[GFN1-xTB (tight binding)] B6P5N (Cm): calculated smallest direct gap = 2.499 eV
[rev-vdW-DF2] AlB3P4 (Pmm2): calculated smallest direct gap = 0.965 eV
[PBE+D3] orthorhombic ZnSiN2 (Pna21), +3% uniaxial strain along [010]: calculated smallest direct gap = 3.332 eV
[HSE06@PBE] orthorhombic strontium zirconate (Pnma), +2.25% (001) biaxial strain, out-of-plane dimension fixed: calculated smallest direct gap = 5.585 eV
[PBEsol] Al2AsSb (R3m): calculated smallest direct gap = 0.435 eV
[HSE06@PBE] CuAu-ordered AlAs2Ga, biaxial ε∥ = -1%, (001) plane: calculated smallest direct gap = 1.637 eV
[GLLB-SC] MgO2Zn (P3m1), biaxial ε∥ = +3%, (0001) plane: calculated smallest direct gap = 3.907 eV; vs measured: MgO2Zn (alloy, P63mc): band gap 4.5 eV (film)
[HSE06] CdMgSSe (R3m): calculated smallest direct gap = 2.147 eV
[SCAN] GeSb2Te4 (R3m), -1.5% biaxial strain in the (0001) plane: calculated smallest direct gap = 0.207 eV
[r2SCAN] CaO6PbTiZr (F-43m): calculated smallest direct gap = 2.996 eV
[rSCAN] NbO5Ta (Cmcm), at p = 8 GPa: calculated smallest direct gap = 3.027 eV
[PBE0@PBE] ORb2S3Y2 (Pm): calculated smallest direct gap = 4.055 eV